How well do first-principles methods describe double perovskite Ba2ScSbO6?

Band gap
- calculated, DFT-PBE: 3.25 eV
- calculated, mBJ: 4.35 eV
- calculated, G₀W₀@r²SCAN: 6.08 eV
- calculated, DFT-r2SCAN: 4.19 eV
- calculated, vdW-DF3-opt1: 3.31 eV
- calculated, DFT-PBEsol: 3.54 eV
- calculated, DFT-HSE06: 5.35 eV
- calculated, GAM: 3.25 eV
- calculated, DFT (LDA): 3.56 eV
- calculated, N12: 3.56 eV
- calculated, optB88-vdW: 2.72 eV
- calculated, G0W0 with spin-orbit coupling: 6.07 eV
- calculated, DD-RSH-CAM with spin-orbit coupling: 6.94 eV
- calculated, GW (G₀W₀@r²SCAN): 5.89 eV
- expt.: 4.2 eV (powder, diffuse reflectance)

Lattice constant a
- calculated, DFT-PBE: 8.29 Å
- calculated, DFT-r2SCAN: 8.221 Å
- calculated, DFT-HSE06: 8.2 Å
- expt.: 8.2 Å (powder X-ray diffraction)